ZnSi in R-3m | PBEsol (remark: without LO-TO splitting) | highest phonon wavenumber at q = 0 (without LO–TO splitting): 213 cm⁻¹
rhombohedral CdIn2SiO6 in R3, no. 146, biaxial ε∥ = +1.5%, (0001) plane | PBEsol | ε(0): 15.7
tetragonal LaMnAs in P4/nmm, no. 129 | HSE06+D3(BJ) | net magnetization: 1.11 Bohr magnetons per atom
rhombohedral CdMgSSe in R3m, no. 160, biaxial ε∥ = -0.75%, (0001) plane | PBEsol | strain energy: 0.818 meV per atom | mean in-plane stress (negative in compression): -0.694 GPa
RbBiS2 in R3m | HSE06 | computed band gap: 1.97 eV; vs experimental value: RbBiS2 (R-3m): band gap 1.36 eV (300 K, thermal gap)
rhombohedral ordered In1.5Ga0.5S3 in R3, no. 146 | HSE06 | formation energy from the elements: -0.63 eV atom⁻¹
Au6LiAg in Cmmm | r2SCAN | lowest zone-centre optic mode frequency (negative when imaginary): 50.49 cm⁻¹
monoclinic Sn3Pb2SeTe4 in C2/m, no. 12 | PET-OMat-S (machine-learned potential) | atomic volume: 32.8 Å³/atom